DFT results

Crystal; Space group; Case; Method; Remark; Result; observed
monoclinic PbZrO3; P2_1/m; ε_[010] = -2.4%, uniaxial; DFT-r2SCAN; -; "strain-induced change in total energy 4.078 meV atom⁻¹; applied uniaxial stress (σ > 0 for tension) -3.783 GPa"; -
tetragonal Ni8Ga; I4/mmm; -; AM05; -; magnetization M 0.33 Bohr magnetons per atom; -
tetragonal MgIr2CoC; P4/mmm; -; SevenNet-l3i5 (machine-learned potential); -; "Hill-averaged shear modulus GH 52.31 GPa; aggregate Young's modulus Y (VRH) 145.4 GPa; elastic tensor component C11 391.6 GPa; elastic tensor component C12 156.0 GPa; elastic tensor component C13 165.0 GPa; elastic tensor component C33 262.0 GPa"; -
tetragonal LaFeSi3; I4mm; -; MACE-MPA-0 (machine-learned potential); -; average volume per atom 17.1 Å³ per atom; -
triclinic CoNiAl12; P-1; +2.4% [001] uniaxial strain, lateral dimensions fixed; DFT-r2SCAN; -; "average nearest-neighbor distance 2.535 Å; minimum first-shell distance around Al 2.460 Å; distance from Al to its farthest first-shell neighbor 3.046 Å"; -
monoclinic W2VS3Se3; Cm; -1.5% (100) biaxial strain; r2SCAN+D3(BJ); -; computed Eg 0.00 eV; -
tetragonal Li4UO5; I4/m; +0.75% (001) biaxial strain; r2SCAN+rVV10+SOC; -; average volume per atom 9.9 Å³ per atom; -
tetragonal In5GaTe8; I-4; -; DFT-PBEsol; -; electronic density of states near the Fermi level (within about 0.4 eV) 0.280 states/eV per atom; -
Mg3PN3; P63/mmc; at 6 GPa; DFT-HSE06; -; average volume per atom 12.3 Å³ per atom; -
orthorhombic Cs2Ag2HfS4; C222; -; r2SCANh; -; computed Eg 3.06 eV; -
C18H12N4; P-1; +3% biaxial strain in the (001) plane; rVV10; -; effective mass of electrons 1.39 m0; -
tetragonal LiBiO2; P4/nmm; -; TPSS; doubtful: it includes the strain energy of another functional's geometry; formation enthalpy -1.47 eV/atom; -
MgCd2Se3; P3m1; on the lattice of MgCd2S3; DFT-PBEsol; -; "average nearest-neighbor distance 2.487 Å; average nearest-neighbor distance at the 4-coordinate Se site 2.501 Å"; -
tetragonal Sr2Mo2NO5; P4/mmm; -; MACE-MPA-0 (machine-learned potential); -; "Hill-averaged shear modulus GH 60.51 GPa; aggregate Young's modulus Y (VRH) 159.6 GPa; elastic tensor component C11 214.9 GPa; elastic tensor component C12 116.1 GPa; elastic tensor component C13 95.97 GPa; elastic tensor component C33 276.4 GPa"; -
tetragonal Nb5Se2; I4/mmm; -; r2SCAN+D3(BJ); -; average volume per atom 18.6 Å³ per atom; -
monoclinic Cu2InAlO4; P2/m; +0.5% (100) biaxial strain; DFT-HSE06; -; computed lowest direct band-gap energy E_dir 2.187 eV; -
orthorhombic MoCr5AlGa; Pmm2; +2.4% (001) biaxial strain; PET-MAD-S 1.6 (machine-learned potential); -; "strain-induced change in total energy 17.56 meV atom⁻¹; mean biaxial stress (tension positive) 9.120 GPa"; -
KBiSSe; P2/m; -; r2SCANh; -; computed Eg 2.02 eV; -
rhombohedral InB4NP4; R3m; -; MACE-MPA-0 (machine-learned potential); without LO-TO splitting; highest-frequency Γ mode without LO–TO splitting 790 cm-1; -
C14H4S12; P-1; +2.4% biaxial strain in the (010) plane, other dimensions held; N12-SX; -; computed lowest direct band-gap energy E_dir 2.181 eV; -
orthorhombic SrMoO3; Imma; -; EV93; -; electronic density of states near the Fermi level (within about 0.4 eV) 0.391 states/eV per atom; -
cubic Fr2TeCl6; Fm-3m; +2.4% (110) biaxial strain; LAK; -; computed lowest direct band-gap energy E_dir 3.095 eV; -
monoclinic C12H28NiP2Se4; P2_1/c; at 1.5 GPa; rVV10; -; average volume per atom 9.6 Å³ per atom; C12H28NiP2Se4 (P21/c) at ambient pressure: volume 10.85 Å³/atom (100 K, diffraction)
trigonal Rh5NiCu4; P3m1; -; SevenNet-0 (machine-learned potential); without LO-TO splitting; highest-frequency Γ mode without LO–TO splitting 254 cm-1; -